Simulation summary

| Formula | Symmetry | System | Theory | Remark | Result | experimental value |
|---|---|---|---|---|---|---|
| MnRh$_2$O$_4$ | Fd-3m, cubic | +4.5% shear strain between [001] and [110] | DFT-PBE | doubtful | hole effective mass m$_h$* harmonically averaged over directions 2.224 m₀ | - |
| Ga$_8$Se$_7$S | P3m1, trigonal | -2.4% biaxial strain in the (0001) plane | PBE+D3(BJ) | - | hole effective mass m$_h$* harmonically averaged over directions 0.297 m₀; avg. in-plane stress (+ = tension) -3.010 GPa | - |
| LiFeN | P63mc | +1.5% uniaxial strain along [0001], other dimensions held | vdW-DF-C09 | doubtful: the gap is so narrow that the bands may be crossed or inverted | calculated minimum direct band gap 0.507 eV | - |
| AlCu | P-6m2, hexagonal | +1% uniaxial strain along [1-100] | DFT-PBEsol | - | density of electronic states g(E) within roughly 0.2 eV on either side of the Fermi level 0.245 states/eV per atom; mean carrier speed at the Fermi energy 8.322 10⁵ m/s; E$_{strained}$ − E$_{unstrained}$ 0.893 meV/atom; σ (uniaxial, tension positive) 1.193 GPa | - |
| rutile TiO$_2$ | P4$_2$/mnm, tetragonal | - | hybrid DFT (HSE06) | - | calculated band gap 3.34 eV | band gap = 3.0 eV (rutile) |
| Ta$_2$Nb$_2$AsP$_3$ | C2, monoclinic | -1% uniaxial strain along [100] | DFT-PBE | - | E$_{strained}$ − E$_{unstrained}$ 1.975 meV/atom; σ (uniaxial, tension positive) -3.765 GPa | - |
| Fe$_2$OSe | P4/mmm, tetragonal | - | rVV10 | not the ground state | Poisson's ratio (Hill) 0.257 | - |
| SiGe | Pmm2 | - | PBE+SOC | - | formation energy per atom 0.03 eV per atom | - |
| bcc In | - | - | DFT-PBEsol | - | atomic volume 25.8 Å³/atom | In (I4/mmm): volume = 26.14 Å³/atom (diffraction) |
| Li$_2$CoTiO$_4$ | P1, triclinic | Cm order | MACE-MPA-0 (machine-learned potential) | - | energy per atom referenced to the C2/m atomic arrangement -2.981 meV/atom | - |
| Pt$_3$PdGeSi$_3$ | Pm, monoclinic | - | DFT-PBEsol | - | formation energy per atom -0.67 eV per atom | - |
| HfZrO$_4$ | P-4m2, tetragonal | - | GW (G0W0 from LDA) | - | calculated minimum direct band gap 6.158 eV | - |
| Bi$_2$FeAlO$_6$ | R3, rhombohedral | - | revTPSS | doubtful | hole effective mass m$_h$* harmonically averaged over directions 4.758 m₀ | - |
| Sr$_2$TiSnO$_6$ | Fm-3m, cubic | - | vdW-DF-C09 | - | atomic volume 12.8 Å³/atom | - |
| rock-salt TiC | Fm-3m | - | DFT-PBE | without LO-TO splitting | top zone-centre optical mode 512 1/cm | - |
| Ca$_6$PAs$_3$ | R-3m, rhombohedral | - | DFT-PBEsol | - | elastic stiffness constant C$_{13}$ 28.45 GPa; elastic stiffness constant C$_{33}$ 69.89 GPa; elastic stiffness constant C$_{44}$ 19.57 GPa | - |
| Cd$_4$ZnTe$_5$ | Imm2, orthorhombic | -1% biaxial strain in the (001) plane | PET-OMAD-S (machine-learned potential) | - | atomic volume 32.7 Å³/atom | - |
| CsI | Fm-3m, cubic | +3% biaxial strain in the (001) plane | DFT-PBEsol | - | theoretical density 3.664 g/cm^3; average nearest-neighbour interatomic distance 3.799 Å; min. Cs–1NN distance 3.799 Å; longest center-to-vertex distance in the Cs coordination polyhedron 3.937 Å; lattice strain Δd/d$_0$ of the (001) planes -0.613 % | unstrained CsI (CsCl type, Pm-3m): density = 4.51 g/cm³ |
| Na$_2$CdSe$_2$ | Ibam, orthorhombic | - | DFT-PBEsol | - | electron effective mass m* 0.17 m₀ | - |
| BaFe$_2$PbO$_6$ | P4/mmm, tetragonal | - | DFT-PBE | - | atomic volume 12.1 Å³/atom | - |
| InBNP | P3m1 | - | DFT-PBE | - | lowest q = 0 optical phonon frequency ν$_{opt}$ (minus sign if imaginary) 130.3 1/cm | - |
| In$_2$TaNb$_3$Ge$_4$Sb$_2$ | I4mm, tetragonal | - | WC | - | atomic volume 19.2 Å³/atom | - |
| hexagonal close-packed Pb | - | - | DFT-PBE | - | lowest q = 0 optical phonon frequency ν$_{opt}$ (minus sign if imaginary) 24.51 1/cm | - |
| SnSi4C5 | R3m | +0.8% uniaxial strain along [0001] | DFT-PBE | - | electron effective mass m* 0.34 m₀ | - |